crystal, symmetry, system, theory, calculated energy band gap [eV], lab value
Pb2Bi2S5, -, 2D sheet, TASK, 1.80, -
hexagonal Hf4Os2Al3In3, "P-6m2, no. 187", "(1,1) superlattice", HISS, 0.00, -
Ni2AsSe2, -, "2D sheet, double layer, interlayer rotation 180°, Se–Se eclipsed across the interface", LDA (VWN), 0.00, -
tetragonal Ti4CrWGa4, "P4/m, no. 83", -, PBEsol+DMFT, 0.00, -
MgZnC, R-3m, 4 + 4 superlattice, HSE06, 1.01, -
hexagonal Ga2TeS, "P6_3mc, no. 186", -, rev-vdW-DF2, 0.58, -
orthorhombic TiMo, "Pmmm, no. 47", "(1,1) superlattice", PBEsol, 0.00, -
orthorhombic AgGaSeS, "Pmm2, no. 25", "(3,3) superlattice", HSE06, 1.13, "AgGaSeS (alloy, I-42d): band gap 2.33 eV (nanostructure, UV-vis absorption edge extrapolation)"
ZnSnO3, -, "2D sheet, bilayer, parallel stacking, O over O", HSE12s, 0.15, -
RbAuC2, P42/mmc, -, LDA, 2.19, -
monoclinic Rb2SrCaAsP, "Pm, no. 6", "(2,2) superlattice", DD-r2SCANH, 2.37, -
tetragonal Gd2SbO2, "I4/mmm, no. 139", -, HSE06, 0.00, -